First-principles data

crystal; symmetry; system; method; remark; calculated E_gap [eV]; measured
trigonal ordered WS0.5Se1.5; P-3m1; -; HSE06@PBE; -; 1.01; -
orthorhombic ordered Zr0.5Ti0.5O2; Pmmn; -; HSEsol; -; 3.72; Zr0.5Ti0.5O2 (alloy, Pbcn): band gap 3.65 eV (diffuse reflectance at room temperature)
rhombohedral WS2; -; -; GW (G₀W₀@PBE); -; 1.44; optical gap 2.07 eV (3R)
tetragonal ordered Zr0.5Hf0.5O2; I-4m2; lattice parameters set to ZrTiO4 values; HSE06; -; 5.91; -
monoclinic HfCl4; P2/c; -; HSE06@PBE; -; 5.45; -
BaSrHf2O6; P4/mmm; -; HSE06@PBE; -; 5.45; -
rhombohedral CaAl2TiO6; R32; -; r2SCAN; -; 2.49; -
trigonal Ni2NCl; P3m1; -; rSCAN; -; 0.00; -
trigonal ordered W0.5Mo0.5S2; P-3m1; -; HSE06@PBE; -; 1.40; W0.5Mo0.5S2 (alloy, P63/mmc): band gap 1.4 eV (photoluminescence at ambient conditions)
orthorhombic HfSnO4; Cmmm; biaxial ε_∥ = +2%, (001) plane; PBE; -; 2.25; -
InSbSeTe2; -; sheet; HSE06@PBE; -; 1.08; -
Cd2Hg2ZnTe5; Imm2; -; SCAN; -; 0.21; -
rhombohedral MgB2ZrO6; R-3; -; GW (G₀W₀@PBEsol); -; 6.79; -
Sb4Se3Te3; -; sheet, +1.5% uniaxial strain along a shortest lattice vector; PBEsol; -; 0.44; -
monoclinic MgBeTe4; P2_1/c; -; rSCAN; -; 0.70; -
monoclinic Pb2HfGeN4; Cm; +3% axial strain in the [100] direction; HSE06@PBE; -; 2.58; -
Sn4SSe3; Pm; -; LDA; doubtful: the gap is so narrow that the bands may be crossed or inverted; 0.06; Sn4SSe3 (alloy, Pnma): band gap 0.99 eV (77 K)
trigonal LuAgZnP2; P3m1; -1% axial strain in the [0001] direction; PBEsol; -; 0.32; -
GeSiO4; Cmmm; -; HSE06@PBE; -; 5.05; -
cubic perovskite CsMgF3; -; biaxial ε_∥ = +0.8%, (001) plane; GW (G₀W₀@PBE); -; 10.42; -
orthorhombic Li2CdSiO4; C222_1; +1% axial strain in the [001] direction; PBE; -; 2.89; -
monoclinic Hf2Zr3MoN6; Cm; (100) in-plane biaxial strain of -2.25%, no out-of-plane cell relaxation; PBEsol; -; 0.00; -
hexagonal HfV; P-6m2; at 5 GPa; AM05; -; 0.00; -
cubic ordered Sn0.125Si0.875; P-43m; -; PBEsol0; -; 1.32; -